Simulation summary

Pt2 Rh1, thin film exposing the (0001) face, around 14 Å thick, {111} surface in the parent cubic setting, substitutional Ni on the outermost Pt sites | PBEsol | total magnetic moment per atom: 0.52 μ_B/atom
NiAs-type CrTe (P63/mmc), (10-10) surface, 3.6 Å film | PBEsol | total magnetic moment per atom: 2.00 μ_B/atom
O4 Ta1 V1 (I-4m2, no. 119) | r2SCAN | total magnetic moment per atom: 0.33 μ_B/atom
Ni1 O6 Ti1 Y2 (P2<sub>1</sub>/c, no. 14) | PBE | total magnetic moment per atom: 0.20 μ_B/atom
LaFeO3 (Pm-3m) | r2SCAN | total magnetic moment per atom: 0.81 μ_B/atom [expt.: LaFeO3 (orthorhombic perovskite, Pnma): saturation moment per atom 0.0088 μB (single crystal, in a saturating field, weak ferromagnetic moment of canted antiferromagnet)]
MnGe (P213) | PBEsol | total magnetic moment per atom: 1.00 μ_B/atom [expt.: saturation moment per atom 1 μB (cubic B20 (FeSi type), ceramic, high-field magnetisation)]
BaCuCoAs2 (I-4m2), (100) surface, 6.2 Å film | PBE | total magnetic moment per atom: 0.00 μ_B/atom
Co1 Fe1 Ni1 Pd1 (Pm, no. 6) | r2SCAN | total magnetic moment per atom: 1.45 μ_B/atom [expt.: Fe0.25Co0.25Ni0.25Pd0.25 (alloy, Fm-3m): saturation moment per atom 1.478 μB (magnetization isotherm at 50 K)]
CdNi2O4 (Fd-3m) | PBEsol+U | total magnetic moment per atom: 0.29 μ_B/atom
Ag1 Co2 Cu1 (Pmm2, no. 25) | LDA | total magnetic moment per atom: 0.79 μ_B/atom
Cu3Au-type Ni<sub>3</sub>Pt | PBE | total magnetic moment per atom: 0.62 μ_B/atom [expt.: saturation moment per atom 0.415 μB (Cu3Au type, 0 K, ordered state)]
Mg1 Mn1 S2(010) surface (Cm, no. 8), film thickness 7.3 Å | SCAN (remark: not the ground state) | total magnetic moment per atom: 1.25 μ_B/atom
O4 Ti1 V1(010) surface (Pc, no. 7), film thickness 9.1 Å | PBE | total magnetic moment per atom: 0.17 μ_B/atom
Cs1 Er1 Se4(100) surface (P4/nbm, no. 125), film thickness 6.1 Å | PBEsol (remark: not the ground state) | total magnetic moment per atom: 0.48 μ_B/atom
Ag1 Ir2 Mn9 N3 (P-3m1, no. 164) | PBE+rVV10L | total magnetic moment per atom: 1.84 μ_B/atom
Al3 Co1 Ni1 Rh1 (Immm, no. 71) | r2SCAN | total magnetic moment per atom: 0.21 μ_B/atom
Br2 Cu1 H4 O4 Pb2 (P4mm, no. 99) | PBE+U | total magnetic moment per atom: 0.08 μ_B/atom
Co1 Ti1(110) surface (Pm-3m, no. 221), film thickness 12.5 Å | optB88-vdW | total magnetic moment per atom: 0.16 μ_B/atom
Ir3 Ni1 (Pm-3m, no. 221) | LDA | total magnetic moment per atom: 0.29 μ_B/atom
As2 Co1 K1 Mn1(100) surface (I-4m2, no. 119), film thickness 5.7 Å | PW91 | total magnetic moment per atom: 0.72 μ_B/atom
cubic CoSe<sub>2</sub> (Pa-3, no. 205) | PBE | total magnetic moment per atom: 0.27 μ_B/atom
FeCoNi, (010) film, about 9 Å thick (on the ordered crystal's own axes) | PBE | total magnetic moment per atom: 1.67 μ_B/atom
Co9 Nb2 Ti1 (Cmmm, no. 65) | PBE | total magnetic moment per atom: 0.36 μ_B/atom
Al1 Co2 Cu1 (C2/c, no. 15) | optB86b-vdW | total magnetic moment per atom: 0.48 μ_B/atom